According to GGA-PBEsol, NiSiO3 in R-3 (-2.25% uniaxial strain along [0001]) has an average volume per atom of 8.6 Å3/atom.
According to RS-DDH, GaCsSe2 in C2/c has a calculated energy band gap of 4.20 eV.
According to HSE, NiYSb in P6_3/mmc (remark: without LO-TO splitting) has a highest phonon wavenumber at q = 0 (without LO–TO splitting) of 232 cm⁻¹.
According to WC, W5TaAl2 in P-4m2 has a calculated energy band gap of 0.00 eV.
According to HSEsol, Rb5AuO2Te in P4/mmm has a calculated energy band gap of 2.36 eV.
According to GGA-PBEsol, SnCu3 in P6_3/mmc (+2% biaxial strain in the (0001) plane) has a calculated energy band gap of 0.00 eV. As measured, unstrained SnCu3 (Cmcm) has a band gap of 0 eV (metallic, no gap).
At the bond-order (force field) level, ZnTe in P6_422 (-1.2% biaxial strain in the (11-20) plane) (remark: doubtful: it relaxed to a cell whose proportions differ from the given one's by over 8%) shows a lowest zone-center optical phonon frequency (negative if imaginary) of 30.31 cm⁻¹.
At the PET-OMat-S (machine-learned potential) level, Rb2Au6SiGe in R3m shows a Debye temperature Θ_D from the average sound velocity of 125.9 K.
According to HSE03, Al2La4O in I4/mmm (on the lattice of La4Ga2O) has an electronic density of states near the Fermi level (within about 0.2 eV) of 0.627 states/eV per atom.
According to r²SCAN, SnLiBr3 in P2_1/m has an average ε_∞ of 3.852 and an isotropically averaged refractive index n(λ → ∞) of 1.962.
According to DFT-LDA, VAgLiKTe4 in I-4 has an average volume per atom of 29.6 Å3/atom.
According to r²SCAN, TaPdGeSi in Pmn21 has a calculated energy band gap of 0.00 eV.
According to OFR2, YLuO4 in Cm has a formation energy of -3.10 eV/atom.
According to SevenNet-0 (machine-learned potential), CdPd in Pnma has a lowest zone-center optical phonon frequency (negative if imaginary) of 53.60 cm⁻¹.
At the WC level, Zn2MgO3 in I4/mmm (at 3 GPa) shows a calculated minimum direct band gap of 2.780 eV. Measurements on Zn2MgO3 (alloy, P63mc) find a band gap of 3.99 eV (film, optical transmission).
According to GGA-PBEsol, HgCd4S5 in I-4 (remark: without LO-TO splitting) has a highest phonon wavenumber at q = 0 (without LO–TO splitting) of 289 cm⁻¹.
At the PBEsol+DMFT level, TaTiN2 in P31m shows a largest long-lived d-shell local moment in the paramagnetic state of 0.086 μ_B, a largest instantaneous d-shell magnetic moment of 1.427 μ_B and a quasiparticle mass enhancement 1/Z of 1.087.
At the optB88-vdW level, InScTi2Ag2 in I4mm shows a calculated energy band gap of 0.00 eV.
At the PBEsol+DMFT level, NiNbTe in P3m1 shows a largest long-lived d-shell local moment in the paramagnetic state of 0.262 μ_B, a largest instantaneous d-shell magnetic moment of 1.803 μ_B and a quasiparticle mass enhancement 1/Z of 1.225.
At the GGA-PBEsol level, ZnAg2SiSeS3 in P1 shows a formation energy of -0.47 eV/atom.
According to GGA-PBEsol, CdNi4Yb in F-43m (-3% biaxial strain in the (111) plane) (remark: doubtful: two programs disagree under PBEsol) has an electronic density of states near the Fermi level (within about 0.2 eV) of 2.655 states/eV per atom.
At the r²SCAN level, Nb2LuLaO8 in Cm (-1% biaxial strain in the (001) plane) shows a first-shell O bond distance (max.) of 2.394 angstrom and a strain perpendicular to the (001) plane of 0.863 %.
At the G0W0+BSE level, beta-cristobalite-type GeO2 in I-42d shows a ground-state direct-exciton binding energy of 1.158 eV, an energy of the first bright exciton of 5.944 eV and a real part of the complex refractive index at 589 nm with excitonic effects of 1.669. Experimentally, GeO2 (amorphous) has a refractive index of 1.607 (at 589 nm).
According to vdW-DF, HgCd2Mg3S6 in P3m1 has a m_h* (harmonic average over directions) of 0.486 m_0.
At the r²SCAN level, BiSc6Sb3Te2 in C2 shows a calculated energy band gap of 0.00 eV.
According to PET-OMat-S (machine-learned potential), SrZn4Si3 in P4/mmm has a lowest zone-center optical phonon frequency (negative if imaginary) of 55.46 cm⁻¹.
According to r²SCAN, Pt3Al in Pm-3m (-2.4% biaxial strain in the (001) plane) has an electronic density of states near the Fermi level (within about 0.2 eV) of 0.632 states/eV per atom, an average v_F of 4.091 10⁵ m/s and a direction-averaged in-plane stress σ_ip (positive for tension) of -9.958 GPa.
According to r2SCAN+D3(BJ)-ATM, defect stannite ZnGa2Se4 in I-42m has a formation energy of -0.76 eV/atom.
At the PBEsol+DMFT level, Mn4Al3Ge in P4/mmm shows a largest long-lived d-shell local moment in the paramagnetic state of 2.028 μ_B and a largest instantaneous d-shell magnetic moment of 2.607 μ_B.
At the GGA-PBEsol level, MoNaLiO4 in I-4 shows a modulus of rigidity (Hill average) of 8.05 GPa, a Hill Young's modulus E_H of 22.16 GPa, a single-crystal elastic constant C11 of 38.63 GPa, a single-crystal elastic constant C12 of 23.48 GPa and a single-crystal elastic constant C13 of 27.11 GPa.
According to r²SCAN, FeRuAl4 in Cmmm has a ρ of 5.579 g/cm3, an average nearest-neighbor distance of 2.533 angstrom, a mean interatomic distance between ruthenium and its 14 nearest neighbouring atoms of 2.735 angstrom and a mean interatomic distance between iron and its 14 nearest neighbouring atoms of 2.735 angstrom.
According to GGA-PBEsol, AlGa2In3As6 in Pmm2 has a formation energy of -0.26 eV/atom.